Computed values

crystal & symmetry & case & method & remark & result & expt. \\
\hline
BaSrZr2O6 & Pmm2 & - & B3LYP & - & calculated band gap 5.22 eV & - \\
YKS$_2$ & R$\bar{3}$m & (11$\bar{2}$0) face, 6.1 Å thick film & GGA-PBE & - & EA 2.46 eV & - \\
Hg2SeTe & P3m1 & neutral Se-on-Hg antisite (next to 1 Se and 3 Te), 36-atom cell & HSE & - & calculated largest eigenvalue gap in the neighborhood of the Fermi level 0.225 eV; calculated gap between the highest occupied and lowest unoccupied levels 0.225 eV & - \\
GeSiO4 & I41/amd & - & SevenNet-l3i5 (machine-learned potential) & - & maximum zone-centre phonon frequency ω$_{max}$ of the modelled cell 977.4 1/cm & - \\
CuI & P3m1 & 2D sheet, 1-layer & PBE+D3(BJ) & - & average nearest-neighbor distance ⟨d$_{NN}$⟩ 2.592 angstrom; distance between the outermost atomic planes 3.857 angstrom; lattice constant a 4.081 angstrom & - \\
CrP & - & film with its surfaces parallel to the (001) planes, ~9 Å thick, outermost P replaced by Sb & GGA-PBEsol & - & magnetic moment 0.47 Bohr magnetons per atom & - \\
SeS$_5$ & C2 & - & PBE+D3(BJ) & - & volume 23.9 Å³ per atom & - \\
ordered In$_{0.5}$Ga$_{0.5}$Te & - & 2D sheet & PBE+D4 & doubtful & ionization potential (IP) 5.25 eV & - \\
ZnO & - & - & PW91 & - & calculated band gap 0.94 eV & band gap = 3.37 eV (wurtzite) \\
SnGeSi$_{10}$ & Cm & - & GFN1-xTB (tight binding) & - & CBM effective mass 0.34 m_0 & - \\
BiSb$_3$Se$_3$Te$_3$ & Cm & 2D sheet, 2-layer & PBE+D3(BJ) & - & cleavage energy E$_{cl}$ 0.44 J/m^2 & - \\
BiTaK$_2$O$_6$ & Fm$\bar{3}$m & - & GGA-PBE & - & G$_H$ 94.91 GPa; Hill Young's modulus E$_H$ 230.0 GPa; maximum zone-centre phonon frequency ω$_{max}$ of the modelled cell 782.5 1/cm; Hill-averaged Poisson ratio 0.212; aggregate compressional wave velocity V$_P$ 6.238 km/s; v$_t$ (polycrystal) 3.772 km/s & - \\
SnGeSSe3 & - & sheet & HSE & doubtful & ionization potential (IP) 6.31 eV & - \\
TiGeSi & F222 & (110) face, 8.4 Å thick film & optB88-vdW & - & electronic DOS in a window of about ±0.2 eV centered on the Fermi energy 0.573 states/eV per atom & - \\
Al$_2$Mo$_3$Ti$_3$C$_4$ & P3m1 & - & MACE-MPA-0 (machine-learned potential) & - & C44 104.0 GPa; Hill-averaged Poisson ratio 0.249 & - \\
B2 FeCo & Pm$\bar{3}$m & (110) face, 9.9 Å thick film & GGA-PBEsol & - & electronic DOS in a window of about ±0.2 eV centered on the Fermi energy 0.657 states/eV per atom; spin polarization near the Fermi level -48.56 %; largest atomic spin magnetic moment 2.832 μB & - \\
MgLa$_3$ & Pm$\bar{3}$m & (111) face, 14.5 Å thick film & GGA-PBE & doubtful: it includes the strain energy of another functional's geometry & E$_{surf}$ 0.74 J/m^2 & - \\
PbFCl-type ZrOS & - & (100) face, 3.6 Å thick film & HSE06@PBE & - & ionization potential (IP) 7.02 eV & - \\
fluorite-type TiH$_2$ & - & (110) face, 14.1 Å thick film & r²SCAN & - & calculated band gap 0.00 eV & bulk TiH2 (Fm-3m): band gap = 0 eV (metallic, no gap) \\
C & R$\bar{3}$m & 2D sheet, 1-layer & rev-vdW-DF2 & doubtful: the k-mesh, or the interpolation on it, may be too coarse & cleavage energy E$_{cl}$ 0.35 J/m^2 & - \\
Cd$_4$Mg$_3$ & C2/m & - & optB86b-vdW & - & electronic DOS in a window of about ±0.4 eV centered on the Fermi energy 0.363 states/eV per atom & - \\
VTiGe$_2$Si$_2$ & F222 & - & LDA & doubtful: it includes the strain energy of another functional's geometry & E$_f$ -0.46 eV/atom & - \\
Ga$_3$Ge$_2$ & R$\bar{3}$m & (10$\bar{1}$1) face, 7.9 Å thick film & r²SCAN & doubtful: it includes the strain energy of another functional's geometry & E$_{surf}$ 0.29 J/m^2 & - \\
Ta$_3$CoS$_6$ & P6$_3$22 & - & GGA-PBEsol & - & volume 16.0 Å³ per atom & - \\